r²SCAN predicts that potassium metaantimonate in R-3 has a length of lattice vector a of 5.397 Å and a c-axis length of 18.30 Å. In the lab, it shows a = 5.361, c = 18.211 Å (diffraction). LDA gives AsGa3PSb (11-20) in P3m1 (8.1 Å film) a VBM depth below vacuum of 5.1 eV. PBE predicts that tetragonal palladium(II) fluoride (001) (5.2 Å film) has a calculated band gap Eg of 0.0 eV. PBEsol predicts that a Sb-for-Sn substitution in γ-tin(II) fluoride in P41212 (1 in 8) has a net μ_spin per cell of 1 μB and a maximum local spin moment of 0.261 μB.